Simulation summary

A Mo-for-Sn substitution in SnS2 (Fd-3m, cubic) (site fraction 1/16) was studied in DD-PBE0, where its theoretical largest E_g near the Fermi energy equals 1.232 eV, its theoretical energy gap between occupied and unoccupied states equals 1.232 eV, its net μ_spin per cell equals 2 μ_B and its largest local magnetic moment (spin contribution) equals 1.549 μ_B. Experiment gives undoped SnS2 (2H polytype, hexagonal layered, P-3m1) a band gap of 2.48 eV (single crystal, 0 K, FTIR optical absorption). Within DFT (LDA), the (001) surface of α-cristobalite SiO2 (P41212) (7.0 Å film) (remark: doubtful: it includes the strain energy of another functional's geometry) is found to have a specific surface energy of 2.16 J m⁻². When SiO2 (phase not stated) is measured, the mean surface energy is 0.3 J/m². A (0001)-cut slab of Ba2NiF6 (ca. 9 Å thick, in the ordered crystal's own setting) was studied in TASK, where its conduction band minimum below the vacuum level equals 0.77 eV. The (10-10) surface of Y2ZrRh3 (P-3m1) (4.1 Å film) was studied in MS-B86bl (remark: doubtful: it includes the strain energy of another functional's geometry), where its specific surface energy equals 1.46 J m⁻². A neutral Zr monovacancy (next to 6 S) in Zr2Sn3S5Se5 (P3m1, trigonal) (45-atom supercell, referenced to the pure elements) was studied in rev-vdW-DF2 (remark: doubtful: it includes the strain energy of another functional's geometry), where its formation enthalpy equals 8.18 eV. A Sr-for-Ba substitution (7-fold site) in Ba2MgAs2 (Cmc2_1, orthorhombic) (site fraction 1/12) was studied in DFT-HSE06, where its substitution energy E_sub equals -0.02 eV. A neutral Si monovacancy (next to 4 Si) in Si3C (P-3m1, trigonal) (Si-rich environment, 32 atoms per supercell) was studied in r2SCAN-L (remark: doubtful), where its formation enthalpy equals 0.83 eV. The (010) surface of Be2ZnTe3 (Cc) (18.3 Å film) was studied in PBEsol+D3(BJ), where its conduction band minimum below the vacuum level equals 3.45 eV. A neutral Se monovacancy in a sheet of InSbSeTe2 (simulation box of 35 atoms) was studied in DFT-HSE06, where its thickness between the outermost atoms equals 7.106 Å, its mean outward displacement of first-shell atoms from the defect site equals 0.022 Å and its largest displacement magnitude among host-lattice atoms equals 0.404 Å. Within DFT-PBEsol, a neutral Ni vacancy in Ni2ZnAl2 (P-3m1) (30-atom cell) is found to have a DOS within ~0.4 eV of E_F of 0.423 states/eV per atom. V substituting for In in PdIn (Pm-3m) (1 in 16) was studied in DFT-PBEsol (remark: doubtful), where its net μ_spin per cell equals 2.728 μ_B. Within DFT-r2SCAN, a Si-for-Bi substitution in Sc6MnBi2 (P-62m, hexagonal) (with 16.7% silicon) is found to have a DOS within ~0.4 eV of E_F of 0.688 states/eV per atom. A (11-20)-cut slab of Ba2MgAu6Al (thickness: approx. 10 Å, indexing: ordered cell, substitution: Ag for outermost Au) was studied in DFT-r2SCAN, where its work function equals 3.72 eV. A (001)-cut slab of Ba3Au2Ge4 (thickness: approx. 9 Å, indexing: ordered cell, substitution: Ca for outermost Ba) was studied in HSE03, where its DOS within ~0.2 eV of E_F equals 0.576 states/eV per atom. Within TASK, Ta2Ir2AlSb (I-42d) is found to have a direction-averaged hole mass m_h (harmonic mean) of 0.595 m0. a (110)-oriented Sc4RuPd3 surface (P4/mmm, tetragonal) (4.5-Å-thick slab) was studied in HISS (remark: doubtful: it includes the strain energy of another functional's geometry), where its specific surface energy equals 1.54 J m⁻².